Calculated properties

Crystal, Symmetry, Method, Result, experiment
trigonal BeBaPH, No. 156, PBE, volume per atom 17.3 Å^3/atom, -
tetragonal Bi5Mg4Li7, No. 82, r²SCAN, theoretical density 5.08 g/cc; ΔE vs. competing phases 7 meV atom⁻¹; energy of cohesion 2.39 eV atom⁻¹, -
tetragonal BaLiTeF, No. 129, r2SCANh, calculated E_gap 3.58 eV, -
trigonal PbHgBa, No. 164, r²SCAN, theoretical density 8.62 g/cc; ΔE vs. competing phases 33 meV atom⁻¹; energy of cohesion 2.39 eV atom⁻¹; N(EF) 0.35 per eV per atom, -
monoclinic ThPbF6, No. 7, r2SCAN+rVV10, calculated smallest valence-to-conduction band separation at the same k-point 5.78 eV, -
orthorhombic SiO2, No. 24, r2SCAN0, calculated smallest valence-to-conduction band separation at the same k-point 9.00 eV; theoretical density 2.52 g/cc, "SiO2 (P42/mnm): optical gap 8.75 eV (single crystal, 290 K, optical absorption threshold); SiO2 (amorphous, fused quartz glass): density 2.2 g/cm³ (293 K)"
CaFe2O4, Pna21, r2SCAN+U, E_form -2.03 eV atom⁻¹, "CaFe2O4 (Pnma): formation enthalpy -1479.5 kJ/mol, or -2.1906 eV/atom (298 K)"
spinel Mn2CoO4, -, r2SCAN+U, theoretical density 5.07 g/cc; ΔE vs. competing phases -28 meV atom⁻¹, -
BaVO3, Pm-3m, r2SCAN+rVV10, E_form -3.04 eV atom⁻¹, -
RbSbF6, P63mc, PBE, theoretical density 2.00 g/cc; energy of cohesion 3.82 eV atom⁻¹, -
monoclinic AlMn2RbO6, No. 8, r2SCAN+rVV10, theoretical density 3.80 g/cc; ΔE vs. competing phases 9 meV atom⁻¹; energy of cohesion 5.29 eV atom⁻¹, -
orthorhombic Ni2Ta5Ge3, No. 36, r²SCAN, magnetic moment per atom 0.00 μB per atom, -
orthorhombic Pd2CsF6, No. 74, r²SCAN, largest altermagnetic band splitting 0.19 eV; average AM spin splitting 0.032 eV; energy by which the lowest altermagnetic ordering is favored over its best non-AM competitor 18.3 meV per magnetic atom, -
GeS2, P42/nmc, r2SCAN+rVV10, E_form -0.37 eV atom⁻¹, "GeS2 (P21/c): formation enthalpy -125 kJ/mol (at 298 K, by fluorine bomb calorimetry)"
orthorhombic Ra3IBr5, No. 38, r2SCAN+rVV10, E_form -2.44 eV atom⁻¹, -
orthorhombic Mn2LiO4, No. 74, r2SCAN+rVV10, theoretical density 4.36 g/cc; ΔE vs. competing phases -3 meV atom⁻¹; energy of cohesion 5.04 eV atom⁻¹, "Mn2LiO4 (spinel, Fd-3m): density 4.2 g/cm³ (theoretical (X-ray) density)"